Computed values

Within MACE-MPA-0 (machine-learned potential), monoclinic Sn4CaSr [P2/m, #10] is found to have an enthalpy of formation of -0.5 eV/atom.
Within DFT-PBEsol, monoclinic Al2B4As3PSb2 [Cm, #8] (under uniaxial strain of +1.5% in the [010] direction) is found to have a m_h* (harmonic average over directions) of 0.257 m0, a strain energy of 2.107 meV/atom and a uniaxial stress (+ tensile, − compressive) of 2.517 GPa.
A free-standing 2D crystal of InC12 was studied in DFT-PBEsol, where its density of electronic states g(E) within roughly 0.2 eV on either side of the Fermi level equals 0.150 states/eV per atom.
Within PET-OMat-S (machine-learned potential), tetragonal RuNiSrGe2 [I-4m2, #119] is found to have an enthalpy of formation of -0.5 eV/atom.
Within SevenNet-l3i5 (machine-learned potential), tetragonal ZrRuSr2O6 [P4/mmm, #123] is found to have an elastic stiffness c44 of 61.08 GPa, an isotropic Poisson ratio (VRH) of 0.288, a longitudinal wave velocity of the polycrystalline aggregate of 6.900 km s⁻¹, a transverse elastic wave velocity in the polycrystal of 3.767 km s⁻¹ and a Debye temperature from elastic wave velocities of 522.6 K.
hexagonal Nb3Ta4 [P6/mmm, #191] (lattice fixed to that of Ta4V3) was studied in DFT-r2SCAN, where its density of electronic states g(E) within roughly 0.2 eV on either side of the Fermi level equals 0.745 states/eV per atom, its Voigt–Reuss–Hill shear modulus equals 83.95 GPa, its polycrystalline Young's modulus (Hill) equals 230.6 GPa, its elastic stiffness c11 equals 443.2 GPa, its elastic stiffness c12 equals 256.1 GPa and its elastic stiffness c13 equals 207.3 GPa.
monoclinic WCa2SeO8 [P2/c, #13] (under uniaxial strain of +2.25% in the [100] direction) was studied in DFT-PBEsol, where its conduction-band effective mass equals 1.04 m0.
Within PET-MAD-S 1.6 (machine-learned potential), Ba4Zr3TiO12 [P4/mmm] (at 2 GPa) is found to have a V/N of 14 Å³ per atom.
Within SevenNet-l3i5 (machine-learned potential), SnSi2O6 [C2] is found to have a V/N of 15 Å³ per atom.
orthorhombic PtNiPdSi2 [Pmc21, #26] (-1.2% (100) biaxial strain) was studied in r²SCAN+SOC, where its density of electronic states g(E) within roughly 0.2 eV on either side of the Fermi level equals 0.134 states/eV per atom.
When IrMn3 (L12 (AuCu3 type), Pm-3m) is measured, the ordered moment is 2.6 μB (for Mn). Within vdW-DF2, tetragonal IrMn3 [I4/mmm, #139] is found to have a density of electronic states g(E) within roughly 0.2 eV on either side of the Fermi level of 1.405 states/eV per atom, a spin polarization near the Fermi level of 8.91 % and a highest spin magnetic moment among all atomic sites of 0.539 μB.
Within AM05, orthorhombic BiAg3O4 [Amm2, #38] (remark: doubtful: it includes the strain energy of another functional's geometry) is found to have a total energy with respect to the I-42m-ordered phase of -7.531 meV/atom.
tetragonal Cu2PtSc2 [I4/mmm, #139] was studied in PET-MAD-S 1.6 (machine-learned potential), where its V/N equals 16 Å³ per atom.
Measurements on ZnGeP2 (chalcopyrite, I-42d) find a refractive index of 3.1 (mid-infrared). Within DFT-HSE06, orthorhombic zinc germanium diphosphide [Fdd2, #43] is found to have an energy at which optical absorption first reaches 10 per micrometre of 2.907 eV, a spectral reflectance at 589 nm of 28.94 %, a refractive index at a wavelength of 589 nm of 3.328, a refractive index at a wavelength of 193 nm of 2.221 and an optical extinction coefficient at a wavelength of 193 nm of 2.793.
cubic IrRe3 [Pm-3m, #221] (+1% (001) biaxial strain) was studied in DFT-HSE06, where its density of electronic states g(E) within roughly 0.2 eV on either side of the Fermi level equals 0.506 states/eV per atom, its avg. Fermi velocity v_F equals 7.668 10⁵ m/s, its strain energy equals 3.800 meV/atom and its ⟨σ_∥⟩ (tension positive) equals 5.079 GPa.
tetragonal AlPdFe2C [P4/mmm, #123] was studied in DFT-HSE06, where its magnetic moment equals 1.0 μB/atom.
Within DFT-r2SCAN, hexagonal indium metal [P63/mmc, #194] is found to have a density of electronic states g(E) within roughly 0.2 eV on either side of the Fermi level of 0.398 states/eV per atom.
Experiment gives unstrained C5H6N2O4 (P-1) a volume of 9.88 Å³/atom (293 K, diffraction). Within r²SCAN+D3(BJ)-ATM, triclinic C5H6N2O4 [P-1, #2] (+2% (010) biaxial strain) is found to have a V/N of 10 Å³ per atom.
Mg4Pd2GaAl [P-6m2] was studied in MS-B86bl, where its computed E_gap equals 0.0 eV.
Within BEEF-vdW, orthorhombic manganese tetraboride [Immm, #71] (spin-parallel state) is found to have a magnetic moment of 0.1 μB/atom.
Within BEEF-vdW, V3Nb2 [R-3m] is found to have a density of electronic states g(E) within roughly 0.2 eV on either side of the Fermi level of 1.757 states/eV per atom.
monoclinic RuHfSr2O6 [C2/m, #12] (pressure: 10 GPa) was studied in vdW-DF2, where its V/N equals 13 Å³ per atom.
Within DFT-PBEsol, monoclinic V5Se2S2 [C2/m, #12] (+1.2% (001) biaxial strain) is found to have a density of electronic states g(E) within roughly 0.2 eV on either side of the Fermi level of 0.671 states/eV per atom, a strain energy of 3.356 meV/atom and a ⟨σ_∥⟩ (tension positive) of 3.099 GPa.
Within PBEsol0+SOC, rhombohedral ScAsO3 [R3m, #160] is found to have an elastic stiffness c33 of 101.6 GPa, an elastic stiffness c44 of 26.58 GPa, an isotropic Poisson ratio (VRH) of 0.341, a longitudinal wave velocity of the polycrystalline aggregate of 6.064 km s⁻¹, a transverse elastic wave velocity in the polycrystal of 2.977 km s⁻¹ and a Debye temperature from elastic wave velocities of 411.8 K.